- CrVO4-type GaPO4 [Cmcm]: PBEsol+U calculated band gap 3.3 eV [experimental value: GaPO4 (P3121): band gap 7.1 eV]